{"compound": "K3NaAt4", "space_group": "Pm-3m", "method": "r²SCAN", "density [g/cm³]": 4.45, "energy above competing phases [meV/atom]": 19}
{"compound": "Rh2CeGe2", "space_group": "I4/mmm", "method": "r²SCAN", "magnetic moment [μB/atom]": 0.00}
{"compound": "CuInI2", "space_group": "I4/mcm", "method": "r²SCAN+rVV10", "volume [Å³/atom]": 30.1}
{"compound": "NaBrF6", "space_group": "R-3", "method": "r²SCAN", "formation energy [eV/atom]": -1.50}
{"compound": "RuPtK2O6", "space_group": "Imma", "method": "r²SCAN", "volume [Å³/atom]": 13.7}
{"compound": "LaF3", "space_group": "Fm-3m", "measured": "LaF3 (P-3c1): density = 5.9 g/cm³ (293 K), cohesive energy = 6.13 eV per atom (heats of formation)", "method": "PBE", "density [g/cm³]": 6.44, "cohesive energy [eV/atom]": 5.89}
{"compound": "MnSbO2F4", "space_group": "P1", "method": "r²SCAN+U", "bulk modulus [GPa]": 45}
{"compound": "chalcopyrite AlAgTe2", "measured": "band gap = 2.3 eV", "method": "mBJ", "calculated band gap in mBJ [eV]": 2.13}
{"compound": "Fe(OH)Cl", "space_group": "P-3m1", "method": "r²SCAN+rVV10", "formation energy [eV/atom]": -1.10}
{"compound": "FeCo3P2", "space_group": "Pmn21", "method": "r²SCAN", "volume [Å³/atom]": 10.7}
{"compound": "Nb2KCsSe6", "space_group": "Cm", "method": "r²SCAN+rVV10", "formation energy [eV/atom]": -1.12}
{"compound": "stannite SnCdCu2S4", "method": "r²SCAN", "bulk modulus [GPa]": 72}
{"compound": "Mo3S4", "space_group": "Pbam", "method": "r²SCAN", "magnetic moment [μB/atom]": 0.00}
{"compound": "LaLiO2", "space_group": "P3m1", "method": "r²SCAN+rVV10", "volume [Å³/atom]": 15.5}
{"compound": "Sc2MgO4", "space_group": "Cmcm", "method": "r²SCAN", "formation energy [eV/atom]": -3.47}
{"compound": "Be2CoMn", "space_group": "Fm-3m", "method": "r²SCAN", "volume [Å³/atom]": 9.3}
{"compound": "BaHgC2O6", "space_group": "P2_1/c", "method": "an optimally tuned hybrid (PBE-based, with a spin-orbit correction)", "calculated excess of the least direct gap over the band gap, by the optimally tuned hybrid [eV]": 0.23}
{"compound": "Li2MgSn", "space_group": "F-43m", "method": "r²SCAN", "density [g/cm³]": 3.36, "cohesive energy [eV/atom]": 2.43}
{"compound": "Gd2FeB6", "space_group": "Pmma", "method": "PBE", "density [g/cm³]": 7.61, "cohesive energy [eV/atom]": 6.05, "states at Fermi level [per eV per atom]": 0.09}
{"compound": "ReFeAl4", "space_group": "Cmmm", "method": "r²SCAN", "largest atomic moment [μB]": 1.47, "magnetisation [T]": 0.00, "size of the spin polarisation at Fermi level [%]": 0.0, "lead of parallel spins over the best other order [meV per magnetic atom]": -23.5}
{"compound": "RbSb2", "space_group": "C2/m", "method": "r²SCAN+rVV10", "magnetic moment [μB/atom]": 0.00}
{"compound": "PdAgRb2Cl6", "space_group": "Fm-3m", "method": "r²SCAN+rVV10", "remark": "the magnetic order is undecided", "magnetic moment [μB/atom]": 0.06}
{"compound": "Pr2O3", "space_group": "P6_3/mmc", "measured": "Pr2O3 (P321): volume = 15.40 Å³/atom (diffraction)", "method": "r²SCAN", "volume [Å³/atom]": 16.3}
{"compound": "TlBeF3", "space_group": "P-62m", "method": "HSE06", "calculated least direct gap [eV]": 5.62}